We ran r2SCAN on orthorhombic intermetallic NiPdCuIn (Pmmm, No. 47) and found that its magnetic moment is 0.00 μB per atom. We ran PBEsol on Ti6Pt7Ge3As4 (R3) (compare: mixture) and found that its PBEsol equilibrium volume is 18.05 Å3/atom and its PBEsol formation enthalpy ΔH$_f$ at 0 K is -0.776 eV/atom. We ran the study of doping limits (r2SCAN, against HSE06's band edges) on tetragonal ordered Ge$_{0.1}$Si$_{0.9}$ (I-4, No. 82) and found that its E$_{pin}$(p-type) − E$_{VBM}$ is -1.41 eV and its n-type dopability limit below the conduction-band minimum (CBM) is -1.27 eV. We ran r2SCAN+rVV10 on 3R-NbSe$_2$ and found that its sliding energy barrier is 1.61 meV/Å^2 and its sliding energy barrier (higher value if there are two interlayer gaps) is 1.61 meV/Å^2. We ran r2SCAN on trigonal Zr$_{35}$WReAl$_{17}$C$_{18}$ (P3m1, No. 156) (remark: the magnetic order is undecided) and found that its magnetic moment is 0.01 μB per atom. When rhombohedral Y$_{16}$Ni$_{15}$PoO$_{56}$ (R-3m, No. 166) is calculated with r2SCAN+U, the calculated energy band gap is 0.00 eV. When orthorhombic Ba$_2$CO$_4$ (Pnma, No. 62) is calculated with HSE06, the calculated energy band gap is 6.06 eV. We ran r2SCAN on a (11-2) slab of monoclinic PbCu$_{16}$Cd$_8$Si$_7$Te$_8$S$_{24}$ (Cm, No. 8) (remark: may be polar) and found that its E$_{surf}$ is 0.42 J m-2. When tetragonal Tl$_4$TiO$_4$ (thallium titanium oxide) (I4$_1$/a, No. 88) is calculated with r2SCAN+rVV10, the crystallographic density D$_x$ is 7.53 g cm⁻³ and the crystal binding energy relative to isolated atoms is 4.41 eV/atom. We ran r2SCAN+rVV10 on triclinic La$_2$MgScSiN$_5$ (P-1, No. 2) and found that its formation energy from the elements is -1.60 eV/atom. When the (10-10) surface of Ba3O2(O2) (P63mc) is calculated with r2SCAN, the E$_{surf}$ is 0.50 J m-2. We ran r2SCAN on cubic SrCuAs (strontium copper arsenide) (P2$_1$3, No. 198) and found that its crystallographic density D$_x$ is 5.36 g cm⁻³ and its crystal binding energy relative to isolated atoms is 3.67 eV/atom. We ran the study of adsorption in HSE06 (starting from r2SCAN's structures) on the (0001) surface of NiGeO3 (R-3) (slab: large) and found that its E$_{ads}$ of CO (HSE06) is -0.36 eV. We ran r2SCAN on ZnBe3Te4 (I-42m) and found that its formation energy from the elements is -0.48 eV/atom. We ran r2SCAN+rVV10 on a (100) slab of orthorhombic Bi$_2$Se$_2$S (Pnma, No. 62) and found that its IP is 5.57 eV. We ran an estimate of Ce³⁺'s light (PBEsol ΔSCF and a learned potential's force constants) on BaCa(CO3)2 (P321) and found that its estimated Stokes shift of the Ce³⁺ emission is 0.35 eV and its predicted full width at half maximum of each of the two Ce³⁺ emission sub-bands at 300 K is 243 meV.